Simulation summary

[DFT (r2SCAN)] Rh2H3 [R3m] (remark: the magnetic order is undecided): largest local moment = 0.18 Bohr magnetons, saturation magnetisation μ_0M_s = 0.12 T, magnitude of the spin polarisation of the Fermi-level density of states = 51 %, energy change from FM to the most stable non-FM ordering = 3.7 meV per magnetic atom
[anisotropic Eliashberg theory in PBEsol] Ba₃Pd₂ [R3̄m, #166]: anisotropic Eliashberg T_c = 0.0 K
[r2SCAN+U] trirutile Cr₂WO₆: total magnetic moment per atom = 0.00 μ_B/atom
[r2SCAN+rVV10] Si₂ClF₃ [Cm, #8]: enthalpy of formation = -2.25 eV/atom
[DFT (r2SCAN)] TaBe₂B₂ [I4/mmm, #139]: enthalpy of formation = -0.42 eV/atom
[r2SCAN+rVV10] CsSrCl3 [Cmcm]: volume per atom = 33.2 Å³/atom
[DFT (r2SCAN)] CuIn [P6/mmm, #191]: volume per atom = 18.4 Å³/atom
[r2SCAN+rVV10] Be₄AlAsSe₄ [I4̄, #82]: volume per atom = 18.2 Å³/atom
[DFT (r2SCAN)] LiCdInO₃ [C2/c, #15]: volume per atom = 11.6 Å³/atom
[DFT (r2SCAN)] CuScAlO4 [Cm]: volume per atom = 10.7 Å³/atom
[DFT (r2SCAN)] CaMg2As2 [P-3m1]: lattice thermal conductivity along the most conductive direction at room temperature (BTE, r2SCAN) = 7.35 W/mK, Λ_50 at room temperature (phonon BTE, r2SCAN) = 26.4 nm, directionally averaged lattice thermal conductivity κ_l at room temperature for a monoisotopic composition (Peierls–Boltzmann equation, r2SCAN) = 6.99 W/mK, relative weight of four-phonon processes in the scattering of heat-conducting phonons at room temperature (r2SCAN Boltzmann transport) = 7 %, bulk-normalised phonon thermal conductivity κ_ph/κ_ph,bulk at grain size d = 50 nm and T = 300 K (r2SCAN) = 59 %
[a calculation of effective masses (r2SCAN on HSE06+D3's structure, without spin-orbit coupling)] 3R-MoS₂: hole effective mass in the lightest direction = 0.57 m_e, m_h* along the heaviest direction = 0.90 m_e, splitting between the top two valence bands at the VBM = 2.51 eV, closest approach in energy of the next band to the lowest conduction band in the vicinity of the CBM = 0.92 eV, closest approach in energy of the top valence band to the next lower band around the VBM = 2.37 eV; vs observed: MoS2 (2H, P63/mmc): hole mass 0.8 m_e (in the basal plane, 20 K, ARPES)
[DFT (r2SCAN)] Mg₂RuAl [F4̄3m, #216]: total magnetic moment per atom = 0.00 μ_B/atom
[r2SCAN+rVV10] CeCl2F6 [I-42m]: calculated VBM–CBM gap = 0.78 eV
[LDA against the same mixture] PbP₂O₇ [P2₁2₁2₁, #19], compare: mixture: energy above the competing phase assemblage in the local-density approximation = 76 meV/atom
[r2SCAN+rVV10] tetragonal TlReO₄: static k value = 9.2
[hybrid DFT (HSE06)] ZnGa₂AsP₂H₃Se [P2₁, #4]: total magnetic moment per atom = 0.00 μ_B/atom
[r2SCAN with spin-orbit coupling, by independent particles and with the shift to HSE06's gap] GaAl₂AsSe₃ [Cm, #8], gap: HSE06, wavelength: 589, thickness: 500: polarization-dependent absorption edge shift including spin-orbit effects = 1.08 eV, upper limit of solar power conversion efficiency (PCE) for a 500 nm film with SOC included = 13.4 %, IPA optical dielectric constant including spin-orbit interaction = 6.60
[DD-RSH-CAM] t-Na₃PS₄: calculated VBM–CBM gap = 4.39 eV; vs observed: band gap 4.05 eV (powder, UV-vis diffuse reflectance)
[r2SCAN+rVV10] PbMn2O6 [P-31m]: density ρ = 7.19 g/cc, cohesive energy E_c = 4.77 eV/atom
[phonons alone in r2SCAN, at 300 K] LaOsGe3 [I4mm]: r2SCAN electron mean free path at room temperature = 6.5 nm
[hybrid DFT (HSE06)] ScSeI [Pmmn]: calculated VBM–CBM gap = 2.34 eV
[DFT (r2SCAN)] Mg₃Pt₃ZnGe₃ [P3m1, #156]: solar absorptivity of a planar surface = 38 %, plasmonic FOM (−Re ε/Im ε) at 633 nm = 0.61, reflectance at 633 nm = 56 %, luminous transmittance in daylight (10 nm film) = 48 %, reflectance contrast between polarisations at 633 nm = 14 points, E_p,mid/E_p,max of the three principal plasma energies = 1
[r2SCAN+rVV10] HgZn₂S₃ [Imm2, #44]: density ρ = 5.59 g/cc, formation energy with respect to competing phases = 21 meV/atom, cohesive energy E_c = 2.93 eV/atom